When SrCoF6 in R-3m is calculated with MVS, the maximum atom-resolved spin moment is 3.584 μB.

When GdGa3O6 in R3, rhombohedral is calculated with DFT-PBEsol, the maximum atom-resolved spin moment is 6.832 μB.

We ran DFT-PBEsol on VPt2Al in Fm-3m, cubic (on the lattice of VNi2Al) (remark: doubtful: two programs disagree under PBEsol) and found that its maximum atom-resolved spin moment is 0.028 μB.

When CoFCl in P21/m, monoclinic is calculated with PBEsol+SOC, the maximum atom-resolved spin moment is 2.572 μB and the largest absolute orbital contribution to an atom's magnetic moment is 0.218 μB.

When NiSnF6 in R-3 (at 2.5 GPa) is calculated with r2SCAN+rVV10, the maximum atom-resolved spin moment is 1.764 μB.

When NaMoIn2F6 in Fm-3m, cubic is calculated with MVS, the maximum atom-resolved spin moment is 2.588 μB.

We ran r2SCAN-L on CuGeF6 in P-1, triclinic and found that its maximum atom-resolved spin moment is 0.779 μB.

We ran DD-RSH-CAM on CdI2-type VI2 (-3% uniaxial strain along [1-100]) and found that its maximum atom-resolved spin moment is 2.839 μB.

When OsAlO4 in P21/c, monoclinic is calculated with HSEsol, the maximum atom-resolved spin moment is 0.555 μB.

When ordered Cd0.5Hg0.5MnTe2 in P3m1, trigonal (on the lattice of CdHgZn2Te4) is calculated with TASK, the maximum atom-resolved spin moment is 4.556 μB.

We ran r2SCAN+rVV10 on BaMn2Bi2 in I4/mmm, tetragonal (at 0.5 GPa) and found that its maximum atom-resolved spin moment is 4.340 μB. Experimentally, BaMn2Bi2 (ThCr2Si2-type, I4/mmm) at ambient pressure has an ordered moment of 3.83 μB (single crystal, for Mn, 4 K, single-crystal neutron diffraction).

We ran DFT-HSE06 on LiSrCuF6 in P312, trigonal (+1.5% uniaxial strain along [1-100]) and found that its maximum atom-resolved spin moment is 1.313 μB, its elastic strain energy is 0.545 meV/atom and its tension-positive uniaxial stress is 0.874 GPa.

We ran HISS on VSeBr in P21/m, monoclinic (at 4 GPa) and found that its maximum atom-resolved spin moment is 2.083 μB.

When NiSiO3 in R-3, rhombohedral (on the lattice of NiGeO3) is calculated with TASK, the maximum atom-resolved spin moment is 1.717 μB.

We ran HSE12s on NdHI2 in P63/mmc (on the lattice of LaHI2) and found that its maximum atom-resolved spin moment is 2.865 μB.

We ran PBEsol+SOC on PbFCl-type CeOBr and found that its maximum atom-resolved spin moment is 0.887 μB and its largest absolute orbital contribution to an atom's magnetic moment is 1.134 μB.

We ran LDA+U on Cs3CuF6 in P-1 (at 2 GPa) and found that its maximum atom-resolved spin moment is 1.092 μB.

We ran PBEsol+U on MnTiF6 in Fm-3m, cubic (-2% uniaxial strain along [111]) and found that its maximum atom-resolved spin moment is 4.245 μB, its elastic strain energy is 0.422 meV/atom and its tension-positive uniaxial stress is -0.440 GPa.

When VGaFe2 in P4/mmm, tetragonal (on the lattice of VGaRu2) is calculated with LAK (remark: doubtful), the maximum atom-resolved spin moment is 2.790 μB.

When BaNiZnBr6 in P312, trigonal is calculated with PBEsol+SOC, the maximum atom-resolved spin moment is 1.368 μB and the largest absolute orbital contribution to an atom's magnetic moment is 0.111 μB.

We ran r2SCAN+rVV10 on Cu2MnSiS3Te in Cm, monoclinic (remark: not the ground state) and found that its maximum atom-resolved spin moment is 4.317 μB.

We ran PBEsol+SOC on Ba2SrMn2O8 in R-3m and found that its maximum atom-resolved spin moment is 1.563 μB and its largest absolute orbital contribution to an atom's magnetic moment is 0.033 μB.

We ran DFT-r2SCAN on Ti2CoSi in F-43m, cubic (on the lattice of Ti2CoGa) and found that its maximum atom-resolved spin moment is 1.600 μB.

We ran DFT-r2SCAN on TiNi3 in Pm-3m, cubic (on the lattice of TiIr3) and found that its maximum atom-resolved spin moment is 0.000 μB.